Calculated properties

WTi₃O₈ (tungsten titanium oxide) (space group P2/m, No. 10) was studied in DFT (PBE), where its computed band gap equals 0.00 eV.
BiTaTe₄ (bismuth tantalum telluride) (space group Pmn2₁, No. 31) (+1.6% biaxial strain in the (001) plane) was studied in hybrid DFT (HSE06), where its computed band gap equals 0.00 eV.
Within DFT (PBE), ScLuO3 (space group P3m1) (+2.4% biaxial strain in the (0001) plane) is found to have a computed band gap of 3.55 eV.
Within DFT (PBEsol), GaAl₂PAs₂ (space group P3m1, No. 156) (+1% uniaxial strain along [0001]) is found to have a computed band gap of 1.13 eV.
Within HSE06@PBE, Bi₂O₂Se (space group I4/mmm, No. 139) (-2.4% uniaxial strain along [001], other dimensions held) is found to have a computed band gap of 1.16 eV.
TiAs (titanium arsenide) (space group Fm-3m, No. 225) (-1.5% biaxial strain in the (001) plane) was studied in optB88-vdW, where its computed band gap equals 0.00 eV. In the lab, unstrained TiAs (P63/mmc) shows a band gap of 0 eV (metallic, no gap).
Within hybrid DFT (HSE06), Ce₃ZrO₈ (cerium zirconium oxide) (space group C2/m, No. 12) (at 10 GPa) is found to have a computed band gap of 3.85 eV.
Within DFT (r2SCAN), CuGaSSe (space group Cc) (+1.2% biaxial strain in the (100) plane) is found to have a computed band gap of 0.54 eV. In the lab, unstrained CuGaSSe (I-42d) shows an optical gap of 1.92 eV (absorption).